Calculated properties

| crystal | symmetry | system | functional | result | experiment |
|---|---|---|---|---|---|
| CoWP | Pnma | under biaxial strain of -1.2% in the (001) plane | DFT-PBE | a-axis lattice constant 5.720 Å; b-axis lattice constant 3.714 Å; cell length c 6.824 Å; ρ 12.54 g/cm^3; nearest-neighbor distance averaged over all atoms 2.247 Å; minimum distance from Co to its nearest neighbors 2.174 Å | - |
| GaAl2BN4 | Cm | - | DFT-PBEsol | a-axis lattice constant 11.01 Å; b-axis lattice constant 3.006 Å; cell length c 5.189 Å; ρ 4.157 g/cm^3; nearest-neighbor distance averaged over all atoms 1.737 Å; conventional-cell β 117.5 ° | - |
| TiSnS4 | Imma | -1% uniaxial strain along [100] | DFT-PBE | a-axis lattice constant 6.910 Å; b-axis lattice constant 7.437 Å; cell length c 10.42 Å; ρ 3.655 g/cm^3; nearest-neighbor distance averaged over all atoms 2.479 Å; minimum distance from Ti to its nearest neighbors 2.435 Å | - |
| NbS2 | - | sheet | DFT-PBEsol | a-axis lattice constant 3.303 Å; nearest-neighbor distance averaged over all atoms 2.462 Å; z_max − z_min of the atomic positions 3.114 Å | - |
| SrLa2Fe2O7 | I4mm | - | PBE+U | a-axis lattice constant 3.932 Å; cell length c 20.49 Å | - |
| Si5GeN8 | Pm | -1.5% biaxial strain in the (001) plane | DFT-r2SCAN | a-axis lattice constant 7.545 Å; b-axis lattice constant 2.890 Å; cell length c 7.721 Å; ρ 3.674 g/cm^3; nearest-neighbor distance averaged over all atoms 1.728 Å; minimum distance from Ge to its nearest neighbors 1.790 Å | - |
| Mo3CrS4Se4 | P3m1 | under uniaxial strain of +0.8% in the [11-20] direction | rVV10 | a-axis lattice constant 3.260 Å; cell length c 25.36 Å; ρ 5.549 g/cm^3; nearest-neighbor distance averaged over all atoms 2.463 Å; minimum distance from Mo to its nearest neighbors 2.434 Å; d_max from Mo to its first coordination shell 2.562 Å | - |
| RbKSn2O3 | R-3m | -0.5% biaxial strain in the (0001) plane | DFT-PBEsol | a-axis lattice constant 6.065 Å; cell length c 14.38 Å; ρ 4.459 g/cm^3; nearest-neighbor distance averaged over all atoms 2.321 Å; minimum distance from O to its nearest neighbors 2.050 Å; d_max from O to its first coordination shell 2.050 Å | - |
| cubic BaFeO3 | Pm-3m | - | DFT-PBEsol | a-axis lattice constant 3.888 Å; ρ 6.813 g/cm^3; nearest-neighbor distance averaged over all atoms 2.105 Å | a = 3.97 Å (cubic perovskite, powder); BaFeO3 (perovskite type): density = 6.303 g/cm³ (X-ray cell volume) |
| GeSiC2 | P-4m2 | under biaxial strain of -0.75% in the (001) plane | DFT-PBE | a-axis lattice constant 3.154 Å; cell length c 4.508 Å; ρ 4.619 g/cm^3; nearest-neighbor distance averaged over all atoms 1.921 Å; minimum distance from Si to its nearest neighbors 1.902 Å; d_max from Si to its first coordination shell 1.902 Å | - |
| MgCl2 | P42/mnm | -1% biaxial strain in the (001) plane | DFT-PBE | a-axis lattice constant 5.954 Å; cell length c 3.761 Å; ρ 2.372 g/cm^3; nearest-neighbor distance averaged over all atoms 2.503 Å; minimum distance from Cl to its nearest neighbors 2.503 Å; d_max from Cl to its first coordination shell 2.557 Å | unstrained MgCl2 (hexagonal, R-3m): density = 2.32 g/cm³ (298 K) |
| Lu5Fe2C7 | Cmmm | - | DFT-PBE | a-axis lattice constant 7.625 Å; b-axis lattice constant 13.79 Å; cell length c 3.402 Å | - |